Calculated properties

crystal  space group  system  experimental value  theory  remark  result
MgIrGa  I4mm  (001)-plane biaxial strain: +2%  -  DFT (r2SCAN)  -  lowest zone-center optical phonon frequency (negative if imaginary) 157.6 1/cm
Sr2MgIn3  Cm  -  -  BLYP  doubtful: it includes the strain energy of another functional's geometry  formation enthalpy -0.42 eV atom⁻¹
Ti3Co2Ag3  P-62m  cell parameters taken from Ti3Co2Cu3  -  SG4  -  electronic DOS in a window of about ±0.2 eV centered on the Fermi energy 0.647 states/eV per atom
cesium dibromoiodide  P63/mmc  -  -  DFT-PBEsol  -  V/N 59.0 Å3/atom
ScGa4AlN6  P3m1  -  -  DFT (r2SCAN)  without LO-TO splitting  top zone-centre optical mode 804 1/cm
K2LuInO4  P2/m  -  -  DFT (r2SCAN)  -  εs 11.7
B1 indium nitride  -  uniaxial strain ε = -3% along [110]  InN (F-43m): highest zone-centre phonon = 457 cm⁻¹ (film, Raman scattering)  SevenNet-l3i5 (machine-learned potential)  without LO-TO splitting  top zone-centre optical mode 315 1/cm
zirconium trisulfide  P21/m  (001)-plane biaxial strain: -1.2%  unstrained ZrS3 (ZrSe3 type, P21/m): optical gap = 2.08 eV (single crystal, indirect exciton gap, E perpendicular to b, optical absorption)  HSE06+D3(BJ)  -  computed bandgap 1.81 eV
ScCo2In  Cmmm  -  -  hybrid DFT (HSE06)  -  electronic DOS in a window of about ±0.4 eV centered on the Fermi energy 0.224 states/eV per atom
CaCu4In  F-43m  uniaxial strain ε = -1.5% along [001]  -  HSE03  -  electronic DOS in a window of about ±0.2 eV centered on the Fermi energy 0.409 states/eV per atom; E_strain 0.906 meV per atom; σ (uniaxial, tension positive) -1.212 GPa
K2YO6I  Fm-3m  +2% biaxial strain in the (001) plane  -  DFT (LDA)  -  E_strain 10.39 meV per atom; mean in-plane normal stress in the tension-positive convention 5.708 GPa
Ag2CdSnSSe3  Cm  -  -  PET-OMAD-S (machine-learned potential)  -  V/N 26.3 Å3/atom
antifluorite dicalcium stannide  -  -  Ca2Sn (Pnma): density = 3.47 g/cm³ (single crystal, 273 K)  DFT (r2SCAN)  -  volumetric mass density 3.066 g/cm^3; mean nearest-neighbor separation 3.271 Å; lattice parameter a 7.553 Å; average distance from the Sn site to its 8 nearest neighbors 3.271 Å
Zn3Se2Te  Imm2  (001)-plane biaxial strain: +1.5%  -  DFT (r2SCAN)  -  computed bandgap 1.58 eV
Bi2GeO5  Cmc21  (001)-plane biaxial strain: +2%  -  DFT (r2SCAN)  -  lowest zone-center optical phonon frequency (negative if imaginary) 43.01 1/cm; average ε∞ 4.764; long-wavelength index of refraction (isotropic average) 2.183
Zr2Pt2S2Te3Se3  Cm  -  -  MS-PBEl  -  electronic DOS in a window of about ±0.4 eV centered on the Fermi energy 0.205 states/eV per atom
BiZnAsO  R-3m  -  -  hybrid DFT (HSE06)  -  computed min. direct gap 1.435 eV; directionally averaged hole effective mass (harmonic mean) 0.678 mₑ
Mn6N  P-31m  -  -  MACE-MPA-0 (machine-learned potential)  -  V/N 10.5 Å3/atom
Na3BiS4  I-43m  -  -  DFT-PBEsol  -  V/N 22.8 Å3/atom
MgAg2ZrSe4  I-42m  -  -  MACE-MPA-0 (machine-learned potential)  -  V/N 28.7 Å3/atom
ScCuMnGe2  I-4m2  on the lattice of YCuMnGe2  -  hybrid DFT (HSE06)  -  electronic DOS in a window of about ±0.2 eV centered on the Fermi energy 0.351 states/eV per atom; spin polarization ratio near the Fermi energy -44.41 %; maximum atom-resolved spin moment 4.103 μB
tellurium dioxide  Fdd2  -  TeO2 (P41212): volume = 14.70 Å³/atom (diffraction)  DFT-PBEsol  doubtful: it relaxed to a cell whose proportions differ from the given one's by over 8%  V/N 15.5 Å3/atom
V4GaGeC2  P-6m2  -  -  HSE12  -  lowest zone-center optical phonon frequency (negative if imaginary) 113.4 1/cm
rocksalt barium oxide  -  +1% (110) biaxial strain, out-of-plane dimension fixed  unstrained BaO (rocksalt, Fm-3m): band gap = 4.0 eV  DD-r²SCANH  -  computed bandgap 4.22 eV
Hf2ZrPt  P4/mmm  -  -  DFT-PBEsol  -  electronic DOS in a window of about ±0.2 eV centered on the Fermi energy 0.805 states/eV per atom; mean carrier speed at the Fermi energy 3.527 10⁵ m/s; polycrystalline shear modulus in the Voigt-Reuss-Hill approximation 60.28 GPa; isotropic Young's modulus in the Voigt–Reuss–Hill (VRH) scheme 157.8 GPa; C11 224.1 GPa; C12 105.5 GPa
AlGa4N3O3  Pmm2  -  -  hybrid DFT (HSE06)  -  formation enthalpy -1.29 eV atom⁻¹
MgTiCu2  Fm-3m  -  -  DFT (r2SCAN)  -  V/N 14.4 Å3/atom
NaSr2AsO  P4/mmm  -  -  SevenNet-l3i5+D3(BJ) (machine-learned potential)  -  polycrystalline shear modulus in the Voigt-Reuss-Hill approximation 32.55 GPa; isotropic Young's modulus in the Voigt–Reuss–Hill (VRH) scheme 80.01 GPa; C11 96.61 GPa; C12 28.54 GPa; C13 23.06 GPa; C33 100.8 GPa
HfTiSe4  P2/m  +1% biaxial strain in the (100) plane  -  r²SCAN+D3(BJ)  -  V/N 23.9 Å3/atom
GaAl2N3  Imm2  -  -  DFT-PBEsol  -  V/N 10.8 Å3/atom
strontium cyanamide  C2/m  -  -  PET-OMAD-S (machine-learned potential)  -  polycrystalline shear modulus in the Voigt-Reuss-Hill approximation 14.16 GPa; isotropic Young's modulus in the Voigt–Reuss–Hill (VRH) scheme 39.37 GPa; highest Γ-point phonon frequency of the simulation cell 2011 1/cm; ν_VRH 0.391; polycrystalline longitudinal sound velocity 5.006 km/s; transverse acoustic velocity vT in polycrystalline form 2.121 km/s
Hf2SnSSe5  P3m1  -  -  DFT (LDA)  -  computed min. direct gap 0.933 eV